Q: What does PET-OMat-S+D3(BJ) (machine-learned potential) give for La5NaS8 (I-4)?
A: The formation energy is -2.28 eV per atom.

Task: estimate the DFT (PBEsol) result for ordered ZrRhAs0.25P0.75 (P-43m).
Answer: V/N 17.5 Å³ per atom

Task: estimate the SCAN+rVV10 result for SrZnO2 (R-3m) (P = 6 GPa).
Answer: computed lowest direct bandgap 3.501 eV
Experiment gives SrZnO2 (Pnma) a band gap of 3.95 eV (nanostructure, optical absorption edge).

Task: estimate the r2SCAN meta-GGA result for BaMoO4 (Cmcm).
Answer: wavenumber of the lowest-lying optical phonon at the Brillouin zone centre (negative if imaginary) 22.17 cm-1

Q: What does DFT-LDA give for HfTiMnNi (P4mm) (with the lattice vectors of HfTiMnRh)?
A: The density of states within about 0.2 eV of the Fermi energy is 0.805 states/eV per atom and the mean carrier speed at the Fermi energy is 3.143 10⁵ m/s.

Task: estimate the HSE06 hybrid DFT result for Mo2Al (P-3m1).
Answer: Debye temperature ΘD from the average sound velocity 482.7 K

Task: estimate the HSE06 hybrid DFT result for bcc Mo (under uniaxial strain of +1.5% in the [001] direction).
Answer: computed bandgap 0.00 eV
Experimentally, unstrained Mo (Im-3m) has a band gap of 0 eV (a metal, no gap).

Task: estimate the SCAN+rVV10 result for ZrSnS3Se (P3m1).
Answer: V/N 23.7 Å³ per atom

Q: What does r²SCAN+SOC give for Zr2Ti3MoC6 (P4/mmm)?
A: The formation energy is -0.80 eV per atom.

Q: What does TASK give for Fr2PdH6 (Fm-3m)?
A: The direction-averaged hole mass mh (harmonic mean) is 2.216 m_0.

Q: What does TASK give for Ba2CuNiO4 (C2/m) ((001) plane strained biaxially by -3%)?
A: The computed bandgap is 0.85 eV.

Task: estimate the r²SCAN+rVV10 result for LaZn3Al (I4mm).
Answer: density of states within about 0.2 eV of the Fermi energy 0.395 states/eV per atom

Q: What does r2SCAN meta-GGA give for Fe3Ni4Ge (P4/mmm) (P = 8 GPa)?
A: The V/N is 10.9 Å³ per atom.

Q: What does BLYP give for Ca3AlAsO3 (P63/mmc)?
A: The V/N is 20.8 Å³ per atom.

Task: estimate the PET-MAD-S 1.6 (machine-learned potential) result for Cu2CdGeTeSSe2 (Cm).
Answer: transverse elastic wave velocity in the polycrystal 2.014 km s⁻¹ and Debye temperature ΘD from the average sound velocity 234.7 K

Task: estimate the PET-OMAD-S (machine-learned potential) result for MgCN2 (R-3m).
Answer: V/N 10.8 Å³ per atom

Q: What does HSE06 hybrid DFT give for CuNiSb2 (P-3m1) (remark: doubtful: it includes the strain energy of another functional's geometry)?
A: The formation energy is -0.20 eV per atom.

Task: estimate the DFT-LDA result for SrNiPtZn2 (Cmcm).
Answer: V/N 17.3 Å³ per atom

Task: estimate the vdW-DF3-opt2 result for Sr2IrCd (Cm) ((001) plane strained biaxially by +2.25%).
Answer: V/N 34.4 Å³ per atom

Task: estimate the r²SCAN-L result for ordered MgHf0.5Ti0.5O3 (R3) (under uniaxial strain of -1.5% in the [0001] direction).
Answer: E_strain 2.012 meV/atom and uniaxial stress σ (positive in tension) -3.619 GPa

Q: What does DFT (PBEsol) give for Ga3InP3Sb (Amm2) (remark: doubtful: the gap is so narrow that the bands may be inverted)?
A: The electron effective mass is 0.06 m_0.

Q: What does r2SCAN meta-GGA give for ordered LiAlSe1.5Te0.5 (C2) (remark: doubtful)?
A: The direction-averaged hole mass mh (harmonic mean) is 0.617 m_0.

Q: What does MACE-MPA-0 (machine-learned potential) give for ordered Lu2TiMg0.5Zn0.5N (I4/mmm)?
A: The V/N is 18.4 Å³ per atom.

Task: estimate the DFT (PBEsol) result for V3Mo3Ge2Si (P-62m) (with the lattice vectors of Ti3Mo3Ge2Si).
Answer: room-temperature resistivity 154.7 μΩ·cm